| Compound | Symmetry | System | Method | Remark | Result | measured |
|---|---|---|---|---|---|---|
| InPd<sub>2</sub>Sr<sub>2</sub> | C2/c | uniaxial [001] strain of +1.6% | r²SCAN+rVV10 | - | V/N 25.3 Å3/atom | unstrained InPd2Sr2 (C2/c): volume 25.54 Å³/atom (diffraction) |
| Ti<sub>2</sub>HfN<sub>3</sub> | I4/mmm | (100) in-plane biaxial strain of +2.4%, no out-of-plane cell relaxation | DFT (PBE) | - | density of states N(E) averaged over approximately E<sub>F</sub> ± 0.2 eV 0.403 states/eV per atom; strain energy 21.60 meV per atom; direction-averaged in-plane stress σ<sub>ip</sub> (positive for tension) 13.20 GPa | - |
| Ni<sub>6</sub>FeMn | P4/mmm | (001)-plane biaxial strain: -1% | DFT (PBE) | - | density of states N(E) averaged over approximately E<sub>F</sub> ± 0.2 eV 0.725 states/eV per atom; spin polarization around the Fermi energy -41.37 %; largest atomic spin magnetic moment 3.330 μ_B; strain energy 1.876 meV per atom; direction-averaged in-plane stress σ<sub>ip</sub> (positive for tension) -2.567 GPa | - |
| CrTiO<sub>3</sub>F<sub>2</sub> | Cmcm | - | PBE+U | - | enthalpy of formation -2.78 eV/atom | - |
| anatase TiO<sub>2</sub> | I4<sub>1</sub>/amd | (100)-plane biaxial strain: -1.6% | mBJ | - | electron effective mass 0.83 mₑ | unstrained TiO2 (anatase, I41/amd): electron mass 1 m_e (approximate) |
| AlB3Sb4 | P-43m | - | CHGNet 0.3.0 (machine-learned potential) | - | V/N 21.0 Å3/atom | - |
| FeCr<sub>2</sub>Li<sub>3</sub>O<sub>6</sub> | C2/m | - | r2SCAN meta-GGA | - | calculated k-mesh bandgap (can be wider than the actual bandgap, values under 0.1 eV given as 0) 0.91 eV | - |
| La2Ta2O9 | C2/m | - | DFT (PBEsol) | - | V/N 14.7 Å3/atom | - |
| wurtzite BP | P63mc | +1% biaxial strain in the (0001) plane, other dimensions held | GW (G0W0@PBE) | - | calculated min. direct gap 3.555 eV | BP (F-43m): smallest direct gap 4.25 eV (film, photo- and electroreflectance) |
| Au<sub>3</sub>Sb | Pmm2 | - | r2SCAN meta-GGA | doubtful: it relaxed to a cell whose proportions differ from the given one's by over 8% | V/N 20.1 Å3/atom | - |
| InGa2AlO6 | R3 | - | MACE-MPA-0 (machine-learned potential) | without LO-TO splitting | highest-frequency Γ mode without LO–TO splitting 647 cm^-1 | - |
| pyrite-type RuS<sub>2</sub> | - | at p = 6 GPa | DFT (PBEsol) | - | V/N 14.1 Å3/atom | RuS2 (Pa-3) at ambient pressure: volume 14.72 Å³/atom (diffraction) |
| tetragonal AlGaIn2P4 | I-4 | (100) biaxial strain, ε = +1% | GFN1-xTB (tight binding) | - | strain energy 1.333 meV per atom; direction-averaged in-plane stress σ<sub>ip</sub> (positive for tension) 0.904 GPa | - |
| wurtzite AlP | P6<sub>3</sub>mc | - | DFT (PBEsol) | - | V/N 20.5 Å3/atom | - |
| Nb<sub>3</sub>Ta<sub>2</sub>N<sub>5</sub> | P-6m2 | (0001) in-plane biaxial strain of +2.4%, no out-of-plane cell relaxation | DFT (PBEsol) | - | strain energy 30.26 meV per atom; direction-averaged in-plane stress σ<sub>ip</sub> (positive for tension) 18.21 GPa | - |
| ReWS<sub>2</sub>Se<sub>2</sub> | P-6m2 | - | PBE+D3(BJ) | - | DOS at E<sub>F</sub> 0.337 states/eV per atom; spin polarization around the Fermi energy -12.89 %; largest atomic spin magnetic moment 0.394 μ_B | - |
| SnSi<sub>3</sub>CGe<sub>3</sub> | Pmm2 | - | GFN1-xTB (tight binding) | - | softest optical mode frequency at q = 0 (negative if unstable) 47.45 cm^-1 | - |
| Co<sub>6</sub>NbW | P-6m2 | - | PET-OMat-S (machine-learned potential) | without LO-TO splitting | highest-frequency Γ mode without LO–TO splitting 290 cm^-1 | - |
| ZnSiN<sub>2</sub> | P3m1 | - | DFT (PBE) | doubtful | direction-averaged optical dielectric constant 5.999; polarization-averaged long-wavelength refractive index 2.449 | ZnSiN2 (Pna21): refractive index 2.18 (film, at 676.4 nm, in the basal plane, TM guided mode, assumed to be n_y) |
| wurtzite SiGe | P6<sub>3</sub>mc | from an initial WZ structure | GFN1-xTB (tight binding) | - | elastic stiffness constant C<sub>33</sub> 150.2 GPa; elastic stiffness constant C<sub>44</sub> 29.82 GPa; relative energy vs. the P63mc polymorph 9.21 meV per atom | - |
| AuAg3In3Ga | Amm2 | - | DFT (PBE) | - | distance from Au to its farthest first-shell neighbor 3.253 Å | - |
| ScNbO4 | P-4m2 | on the lattice of AlNbO4 | RPBE | - | calculated energy gap 1.94 eV | ScNbO4 (P2/c): optical gap 4.8 eV (from a fit with excitons, not a Tauc plot, at room temperature, by diffuse reflectance, on a powder) |
| MnBr<sub>2</sub> | C2/m | at p = 1 GPa | r²SCAN+rVV10 | - | calculated energy gap 2.67 eV | MnBr2 (P-3m1): band gap 4.4 eV (film, 1 layer, 1.7 K, scanning tunnelling spectroscopy) |
| GeSb | Fm-3m | - | RPBE+SOC | doubtful | DOS at E<sub>F</sub> 0.542 states/eV per atom | - |
| one-dimensional long-period superstructure PdCu3 | P4/mmm | at 4.5 GPa | vdW-DF-C09 | - | calculated energy gap 0.00 eV | PdCu3 (Fm-3m) at ambient pressure: band gap 0 eV (a metal, no gap) |
| Al<sub>2</sub>NP | R3m | uniaxial [1-100] strain of +0.5% | mBJ | - | calculated energy gap 0.37 eV | - |
| K<sub>3</sub>CsCl<sub>4</sub> | Pm-3m | (001)-plane biaxial strain: -0.8% | DFT (PBE) | - | strain energy 0.721 meV per atom; direction-averaged in-plane stress σ<sub>ip</sub> (positive for tension) -0.313 GPa | - |
| TiZrSe<sub>4</sub> | P2/m | (100) in-plane biaxial strain of +3%, no out-of-plane cell relaxation | PBE+D3(BJ) | - | nearest-neighbor distance averaged over all atoms 2.609 Å; d<sub>min</sub>(Zr–first shell) 2.688 Å; distance from Zr to its farthest first-shell neighbor 2.690 Å | - |
| WTe<sub>2</sub> | - | nanosheet | PBE0@PBE | - | valence band maximum below the vacuum level 5.19 eV | - |
| galena (PbS) | - | - | DFT (PBE) | - | longitudinal sound velocity v<sub>l</sub> (polycrystalline) 3.569 km s⁻¹; isotropic aggregate V<sub>S</sub> 2.033 km s⁻¹; Debye temperature from elastic constants 224.2 K | longitudinal speed of sound 3.77 km/s (galena, mean value for mineral), transverse speed of sound 1840 m/s (cubic, 298 K), Debye temperature 227 K (cubic, single crystal) |
| GaAl<sub>3</sub>As<sub>4</sub> | P-43m | (111)-plane biaxial strain: -2.25% | DFT (PBEsol) | - | V/N 22.1 Å3/atom | - |
| NaTaSO2 | P4/mmm | - | WC | - | calculated min. direct gap 1.390 eV | - |